formula; space group; system; method; remark; result; observed
Ga3Al2Sb5; Cm; neutral Ga vacancy (site 2 of 3), 30-atom cell; PBEsol+D3(BJ); doubtful; total magnetization of the cell 0.935 μ_B; -
4H-SiC; P6_3mc; (10-10) surface plane, 10.7 Å film, hydrogen-capped; PET-OMAD-S+D3(BJ) (machine-learned potential); -; γ (relative to bulk and molecular H2) 0.346 J/m²; -
ScIn3N4; Pm-3m; -; r2SCAN; -; computed energy band gap 0.61 eV; -
Ge2SSe; P21/m; sheet, 2 layers; rev-vdW-DF2; -; electron affinity (EA) 3.67 eV; -
AlGaAs2; P-4m2; (100) surface plane, 10.2 Å film; HSE06@PBE; -; computed energy band gap 1.42 eV; -
TaC; P63mc; neutral C vacancy (site 3 of 3), 36-atom cell, Ta-rich; PET-MAD-S 1.6 (machine-learned potential); -; E_form 1.55 eV; -
Al2NP; R-3m; S at the P position, 1 in 7; r2SCAN; -; substitutional energy -0.89 eV; -
KNa2Cl3; Immm; -; PET-OMat-S (machine-learned potential); -; formation enthalpy -1.98 eV per atom; -
InGaAlP3; Cm; (010) surface plane, 5.9 Å film; HSE06@PBE; -; computed energy band gap 1.31 eV; -
L10 FeNi; P4/mmm; -; EAM (force field); -; V/N 11.3 A^3/atom; volume = 11.49 Å³/atom (diffraction)
ZnAl2; P-3m1; (10-10) surface plane, 14.5 Å film; PBE+D3; -; electron work function 4.20 eV; -
BaSiN2; P2_1/c; -; HSE06@PBE; -; "computed maximum bandgap in the neighbourhood of the Fermi energy 4.228 eV; computed gap between the highest occupied and lowest unoccupied levels 4.228 eV"; BaSiN2 (Cmce): band gap = 4.1 eV (powder, diffuse reflectance)
TiSnS4; P2/m; Nb at the Ti position, 1 in 4; optB88-vdW; doubtful: it includes the strain energy of another functional's geometry; substitutional energy 0.70 eV; -
ZrPtSi2; Pmc21; (010) surface, 20.8 Å film; PBEsol; -; "average distance from each atom to its closest neighbor 2.539 Å; film thickness measured between the outermost atomic centers 19.74 Å; shortest interatomic contact 2.447 Å"; -
LiAg3O2; Ibam; neutral Li vacancy, 24-atom cell, from the pure elements; PET-OMat-S (machine-learned potential); -; E_form 3.19 eV; -
SnPbSi4Ge6; P1; -; PET-OMat-S (machine-learned potential); -; "Voigt–Reuss–Hill shear modulus 36.99 GPa; Hill-averaged Young's modulus 91.26 GPa; highest Gamma-point phonon wavenumber of the calculated cell 439.3 cm-1; enthalpy of mixing ΔH_mix from the Cm end members SnSi2Ge3 and PbSi2Ge3 1.348 meV/atom"; -